Calculated properties

When SnTa2O6 (Cc) is measured, the volume is 12.85 Å³/atom (diffraction).
Q: What does r2SCAN give for SnTa2O6 [P2_1/m, no. 11]?
A: The volume is 15.1 Å³ per atom.

Q: What does r2SCAN give for AuIn [Fm-3m, no. 225]?
A: The volume is 22.9 Å³ per atom.